Simulation summary

| crystal | symmetry | system | functional | remark | result | measured |
|---|---|---|---|---|---|---|
| La3CuGeSe7 | P6_3 | - | PET-MAD-S 1.6 (machine-learned potential) | - | maximum phonon frequency at Γ (simulation cell) 290.5 cm⁻¹ | - |
| GeSi7C8 | P-4m2 | in the SnSi7C8 lattice | r2SCAN meta-GGA | - | average nearest-neighbour interatomic distance 1.919 Å; average distance from the Ge site to its 4 nearest neighbors 1.979 Å | - |
| MgCuAl | Imma | - | PET-OMAD-S (machine-learned potential) | - | lowest q = 0 optical phonon frequency ν_opt (minus sign if imaginary) 69.91 cm⁻¹ | - |
| InAl2As2P | Pm | - | rSCAN | doubtful: it includes the strain energy of another functional's geometry | enthalpy of formation -0.57 eV atom⁻¹ | - |
| Ag2Al2Se2TeS | P1 | P = 6 GPa | r2SCAN meta-GGA | - | lowest q = 0 optical phonon frequency ν_opt (minus sign if imaginary) 26.59 cm⁻¹; mean electronic dielectric constant ε_∞ 6.689; polarization-averaged long-wavelength refractive index 2.586 | - |
| delafossite ScCuO2 | R-3m | - | GGA-PBEsol | - | lowest q = 0 optical phonon frequency ν_opt (minus sign if imaginary) 133.7 cm⁻¹ | - |
| L12 VNi3 | Pm-3m | - | GGA-PBEsol | - | volume per atom 10.9 Å^3/atom | VNi3 (I4/mmm): volume = 11.14 Å³/atom (diffraction) |
| In3Pt2 | C2/m | - | HSE06 hybrid DFT | - | volume per atom 20.1 Å^3/atom | - |
| Al2Rh | Pmmm | - | HSE12s | - | electronic density of states near the Fermi level (within about 0.2 eV) 0.268 states/eV per atom | - |
| BaCa2Zn3O3S3 | R3 | - | r2SCAN meta-GGA | - | volume per atom 18.4 Å^3/atom | - |
| Mg5ZnSe2Te4 | P3m1 | - | r2SCAN meta-GGA | - | hole conductivity effective mass (directional harmonic mean) 0.438 m0 | - |
| PdCuSn2 | Fm-3m | - | PET-OMAD-S (machine-learned potential) | - | enthalpy of formation -0.13 eV atom⁻¹ | - |
| Mg2Zn5Se2Te5 | R3m | - | SevenNet-0 (machine-learned potential) | - | bulk modulus K 43 GPa | - |
| SnO | Pca2_1 | P = 2 GPa | r2SCAN+rVV10 | - | volume per atom 17.6 Å^3/atom | SnO (P4/nmm) at ambient pressure: volume = 17.46 Å³/atom (diffraction) |
| LuCuO2 | R-3m | - | MS0 | doubtful | hole conductivity effective mass (directional harmonic mean) 3.056 m0 | - |
| SrCu2In2 | I4/mmm | - | DFT-LDA | - | enthalpy of formation -0.22 eV atom⁻¹ | - |